Calculated properties

At the DFT (r2SCAN) level, C15 LuNi2 shows a cell volume per atom of 14 Å^3/atom. As measured, LuNi2 (Fd-3m) has a volume of 14.69 Å³/atom (diffraction).

At the SevenNet-0+D3(BJ) (machine-learned potential) level, C4 F6 I2 Te1 [#15] shows a bulk modulus B of 10 GPa.

According to DFT (r2SCAN), Co8 Ga4 Mn3 Ti1 [#221] has a net magnetization of 0.9 μ_B/atom.

At the PET-OMat-S (machine-learned potential) level, Cs4RbKP2 [P-62m] shows a bulk modulus B of 11 GPa.

At the MS-PBEl level, As2 Ba1 Mn1 O2 Pb1 Zn2 [#107] (remark: doubtful: it includes the strain energy of another functional's geometry) shows a ΔHf of -1.0 eV atom⁻¹.

According to CHGNet 0.3.0 (machine-learned potential), C15 UIr2 has a cell volume per atom of 18 Å^3/atom. Experimentally, UIr2 (Fd-3m) has a volume of 17.64 Å³/atom (diffraction).

At the PET-OMat-S (machine-learned potential) level, Ni2In [Cmcm] shows an arithmetic mean of the Voigt and Reuss shear moduli of 41.12 GPa, a VRH Young's modulus of 112.1 GPa, an energy difference ΔE with respect to the P63/mmc phase of -18.83 meV/atom, a Poisson's ratio (Voigt–Reuss–Hill average) of 0.363, a longitudinal sound velocity vl (polycrystalline) of 4.547 km/s and a S-wave velocity of the polycrystalline material of 2.109 km/s.

According to DFT (r2SCAN), Ag2 Cu1 In2 [#139] has a ΔHf of 0.1 eV atom⁻¹.

According to PET-MAD-S 1.6 (machine-learned potential), Au2 Cd1 Ge1 S4 [#31] (remark: without LO-TO splitting) has a highest-frequency Γ mode without LO–TO splitting of 377 cm⁻¹.

According to hybrid DFT (HSE06), P1 Zr1 [#194] (constrained to the NpP lattice) has a density of states N(E) averaged over approximately EF ± 0.2 eV of 0.333 states/eV per atom and an average electron speed at the Fermi level of 4.243 10⁵ m/s.

At the DFT (r2SCAN) level, Au3 Sn1 [#139] shows a ΔHf of 0.0 eV atom⁻¹.

At the DFT (r2SCAN) level, ReO3-type WO3 shows a calculated bandgap of 0.9 eV. Experiment gives WO3 (P21/c) a band gap of 2.7 eV (n-type).

According to hybrid DFT (HSE06), In2Ge2O7 [C2/m] (at 9 GPa) has a calculated bandgap of 4.3 eV. Measurements on In2Ge2O7 (C2/m) at ambient pressure find a band gap of 4.43 eV.

At the r²SCAN+SOC level, A15 V3Pd (+1.2% shear deformation between [110] and [001]) shows a density of states N(E) averaged over approximately EF ± 0.2 eV of 1.496 states/eV per atom, a ΔE vs. the undeformed cell of 0.419 meV/atom and a shear stress of 0.841 GPa.

At the N12 level, Hf5 N3 Si2 [#166] (constrained to the Hf5Al2N3 lattice) shows a density of states N(E) averaged over approximately EF ± 0.2 eV of 0.312 states/eV per atom.

At the DFT (r2SCAN) level, SiC2N4 [Pn-3m] (+1% biaxial strain in the (001) plane) shows a cell volume per atom of 21 Å^3/atom.